Calculated properties

C4 N5 Te3 (space group P-1, #2)
functional: DFT (r2SCAN)
density of states within about 0.4 eV of the Fermi level: 0.191 states/eV per atom

Ca1 Cd1 Ga3 (space group I-4m2, #119)
functional: r²SCAN+SOC
volume: 20.9 Å³ per atom

Fe3 Ho1 Zn2 (space group P6/mmm, #191)
functional: PET-OMat-S (machine-learned potential)
elastic constant C44: 54.84 GPa
Poisson's ratio (Hill average): 0.260
longitudinal speed of sound in a polycrystal: 4.387 km/s
transverse speed of sound in a polycrystal: 2.499 km/s
elastic Debye temperature: 334.2 K

Al8 Ti1 (space group I4/mmm, #139)
functional: hybrid DFT (HSE06)
lowest optical phonon at the zone centre (negative if imaginary): 120.6 cm⁻¹

C2 Hg1 N2 Te2 (space group C2/m, #12)
functional: r²SCAN+D4
hole mass (harmonic mean over directions): 0.847 m_e

Hf2 In1 Te4 (space group P2/m, #10), under uniaxial strain of +2% in the [010] direction
functional: DFT (r2SCAN)
lattice constant a: 6.908 Å
lattice constant b: 4.075 Å
lattice constant c: 8.514 Å
density: 6.806 g/cm³
mean distance to the nearest neighbour: 2.968 Å
shortest distance from In to its first shell of neighbours: 3.383 Å

Be1 Cd3 S3 Te1 (space group Amm2, #38)
functional: DFT-PBEsol
bulk modulus: 60 GPa

Au5Ag4Bi (space group P3m1), on the lattice of Au5In4Bi
functional: r²SCAN+SOC
density of states within about 0.2 eV of the Fermi level: 0.330 states/eV per atom

Cd1 Co1 Cs1 H6 (space group P312, #149), 6 GPa
functional: AM05
volume: 11.7 Å³ per atom

Mn3Co2PtNi2 (space group Fmm2), +1.2% biaxial strain in the (001) plane
functional: DFT-PBEsol
remark: doubtful
lattice constant a: 7.134 Å
lattice constant b: 7.208 Å
lattice constant c: 7.217 Å
density: 10.65 g/cm³
mean distance to the nearest neighbour: 2.484 Å
shortest distance from Pt to its first shell of neighbours: 2.527 Å

Cd3 Pb1 Te4 (space group Pm-3m, #221)
functional: DFT (LDA)
remark: doubtful: it includes the strain energy of another functional's geometry
formation energy: -0.21 eV per atom

F4 O2 Rb2 Te1 (space group I4/m, #87), under uniaxial strain of -2.25% in the [100] direction, other dimensions fixed
functional: GW (G0W0 from r²SCAN)
onset of strong absorption (10 per μm): 8.439 eV
reflectance at 589 nm: 3.246 %
refractive index at 589 nm: 1.440
extinction coefficient at 589 nm: 0.000
refractive index at 193 nm: 1.520
extinction coefficient at 193 nm: 0.000

Ca2CuF8 (space group C2/m)
functional: PBEsol+U
largest spin moment on one atom: 0.658 μB

L12 TiCo3 (space group Pm-3m, #221), under uniaxial strain of +0.8% in the [111] direction
functional: DFT-PBEsol
mean Fermi velocity: 2.405 10⁵ m/s
largest spin moment on one atom: 1.115 μB
energy relative to the unstrained cell: 0.694 meV/atom
uniaxial stress, positive in tension: 2.662 GPa

Cr3 Hf2 Si1 (space group P63/mmc, #194)
functional: hybrid DFT (HSE06)
remark: doubtful: it includes the strain energy of another functional's geometry
formation energy: 0.20 eV per atom

La1 O6 Pb2 Ta1 (space group R-3, #148)
functional: hybrid DFT (HSE06)
remark: doubtful: two programs disagree under PBEsol
mean distance from the Pb site to its 3 nearest neighbours: 2.518 Å

Au1 C2 U1 (space group P4/nmm, #129)
functional: DFT-PBEsol
volume: 14.2 Å³ per atom

S1 Sb4 Se1 Te4, sheet, uniaxial strain of -2% parallel to the shortest primitive vector
functional: DFT (r2SCAN)
hole mass (harmonic mean over directions): 0.291 m_e
energy relative to the unstrained cell: 2.344 meV/atom
uniaxial stress, positive in tension: -1.249 N/m

MgAl2O4 spinel (space group Fd-3m, #227)
functional: TASK
hole mass (harmonic mean over directions): 2.766 m_e

K2 O7 Pb1 Sn2 Sr1 (space group P3, #143)
functional: LAK
electron effective mass: 0.70 electron masses

L10 FeNi (space group P4/mmm, #123), under uniaxial strain of -1.2% in the [001] direction
functional: PBEsol+SOC
density of states within about 0.2 eV of the Fermi level: 0.646 states/eV per atom
largest spin moment on one atom: 2.566 μB
largest orbital moment on one atom, in size: 0.052 μB
measured: unstrained FeNi (alloy, Fm-3m): ordered moment 2.6 μB (for Fe, neutron diffuse scattering)

Hg1 Mg1 Se1 Te1 (space group P3m1, #156)
functional: PET-MAD-S 1.6 (machine-learned potential)
formation energy: -0.72 eV per atom

Al5 As1 N3 P1 (space group C2221, #20)
functional: DFT (r2SCAN)
formation energy: -0.99 eV per atom

Ga1 Ti1 Zn1 Zr1 (space group I-4m2, #119)
functional: AM05
remark: doubtful: it includes the strain energy of another functional's geometry
formation energy: -0.40 eV per atom